Ba(NH2)2 (space group C2/m) by G0W0 with the Bethe-Salpeter equation (from r²SCAN) → calculated G0W0+BSE optical gap 4.08 eV, lowest G₀W₀-BSE excitation energy at Q = 0 4.08 eV, calculated electron–hole binding energy counted in the optical gap E_opt 0.68 eV
Ga₅Al₇O₁₈ (gallium aluminum oxide) (space group #1) by G0W0 with the Wannier-Mott model (from r²SCAN) (remark: with the binding by the Wannier-Mott model) → calculated G0W0+BSE optical gap 7.02 eV
LiClO₄·H₂O (space group #1) by G0W0 with the Bethe-Salpeter equation (from r²SCAN) (remark: estimated for the indirect exciton, with the direct one at 8.14 eV) → calculated G0W0+BSE optical gap 7.81 eV
ilmenite BiNaO₃ by G0W0 with the Bethe-Salpeter equation (from r²SCAN) (remark: estimated for the indirect exciton, with the direct one at 2.72 eV) → calculated G0W0+BSE optical gap 2.57 eV [experimental value: band gap = 2.6 eV]
Ba3Si2B6O16 (space group P-1) by G0W0 with the Bethe-Salpeter equation (from r²SCAN) → calculated G0W0+BSE optical gap 7.24 eV, lowest G₀W₀-BSE excitation energy at Q = 0 7.33 eV, calculated electron–hole binding energy counted in the optical gap E_opt 1.43 eV
tetragonal KN3 (space group I4/mcm) by G0W0 with the Bethe-Salpeter equation (from r²SCAN) → calculated G0W0+BSE optical gap 4.81 eV, lowest G₀W₀-BSE excitation energy at Q = 0 4.81 eV, calculated electron–hole binding energy counted in the optical gap E_opt 3.02 eV
Cs₃Si₅H (space group #194) by G0W0 with the Bethe-Salpeter equation (from r²SCAN) (remark: estimated for the indirect exciton, with the direct one at 2.42 eV) → calculated G0W0+BSE optical gap 2.33 eV
Na₂PtH₄ (sodium platinum hydride) (space group #139) by G0W0 with the Bethe-Salpeter equation (from r²SCAN) → calculated G0W0+BSE optical gap 3.80 eV, lowest G₀W₀-BSE excitation energy at Q = 0 3.82 eV, calculated electron–hole binding energy counted in the optical gap E_opt 0.65 eV
K₂AgAuCl₆ (potassium silver gold chloride) (space group #12) by G0W0 with the Wannier-Mott model (from r²SCAN) (remark: with the Wannier-Mott model standing in for that equation) → calculated G0W0+BSE optical gap 0.91 eV
LiBO₂ (space group #33) by G0W0 with the Bethe-Salpeter equation (from r²SCAN) (remark: estimated for the indirect exciton, with the direct one at 10.59 eV) → calculated G0W0+BSE optical gap 10.19 eV [experimental value: LiBO2 (P21/c): optical gap = 7.56 eV (vacuum-UV transmission cutoff)]
Rb₂SiH₆ (space group #225) by G0W0 with the Bethe-Salpeter equation (from r²SCAN) (remark: estimated for the indirect exciton, with the direct one at 4.51 eV) → calculated G0W0+BSE optical gap 4.09 eV
CsBr₃ (cesium bromide) (space group #62) by G0W0 with the Bethe-Salpeter equation (from r²SCAN) (remark: estimated for the indirect exciton, with the direct one at 2.65 eV) → calculated G0W0+BSE optical gap 2.54 eV
RbCaAs (rubidium calcium arsenide) (space group #129) by G0W0 with the Wannier-Mott model (from r²SCAN) (remark: with the Wannier-Mott model standing in for that equation, estimated for the indirect exciton, with the direct one at 2.55 eV) → calculated G0W0+BSE optical gap 2.39 eV
Ba2SnOS3 (space group Ama2) by G0W0 with the Bethe-Salpeter equation (from r²SCAN) → calculated G0W0+BSE optical gap 3.94 eV, lowest G₀W₀-BSE excitation energy at Q = 0 3.96 eV, calculated electron–hole binding energy counted in the optical gap E_opt 0.53 eV
LiHSO₄ (space group #1) by G0W0 with the Bethe-Salpeter equation (from r²SCAN) (remark: estimated for the indirect exciton, with the direct one at 8.33 eV) → calculated G0W0+BSE optical gap 8.18 eV
SrSiF6 (space group Fm-3m) by G0W0 with the Bethe-Salpeter equation (from r²SCAN) → calculated G0W0+BSE optical gap 10.33 eV, lowest G₀W₀-BSE excitation energy at Q = 0 10.33 eV, calculated electron–hole binding energy counted in the optical gap E_opt 2.03 eV